Simulation summary

At the DFT-HSE06 level, hexagonal beta-copper(I) thiocyanate shows a calculated band gap of 3.10 eV. In experiments on it, the band gap is 3.6 eV.

At the DFT-PBEsol level, SiSb (P4/nmm) shows a formation energy of 0.31 eV per atom.

According to DFT-r2SCAN, Cs2TiN2 (Ibam) has a net magnetic moment of 0.00 μB per atom.

According to DFT-r2SCAN, TlLuS2 (R-3m) has a volume of 25.1 Å³ per atom.

According to DFT-HSE06, (NO2F)(ClF5) (Cm) has a calculated band gap of 5.30 eV.

At the DFT-r2SCAN level, KAuTe (Pmma) (remark: without LO-TO splitting) shows a highest zone-center phonon frequency of 194 cm⁻¹.

At the DFT-HSE06 level, Na2PtS2 (Cmc21) shows a calculated band gap of 2.25 eV.

At the DFT-r2SCAN level, ZrNi2Si2 (I4/mmm) shows a formation energy of -0.84 eV per atom.